Calculated properties

CaZnC2O6 (R-3) was studied in PBE0@PBE, where its theoretical E$_g$ (direct) equals 8.018 eV.
Within DFT-PBEsol, SnGeSi$_8$C$_{10}$ (Pm) (+5.4% shear deformation between [001] and [010]) is found to have a nearest-neighbor distance averaged over all atoms of 1.896 angstrom, a minimum distance from C to its nearest neighbors of 1.852 angstrom and a distance from carbon to the furthest atom in its first coordination sphere of 2.138 angstrom.
c-HfO$_2$ was studied in DFT-PBE, where its theoretical E$_g$ (direct) equals 3.817 eV. When HfO2 (monoclinic, P21/c) is measured, the smallest direct gap is 5.61 eV (powder, 300 K, diffuse reflectance).
Within rev-vdW-DF2, PbSnCSe (R3m) is found to have an average volume per atom of 25.9 Å³ per atom.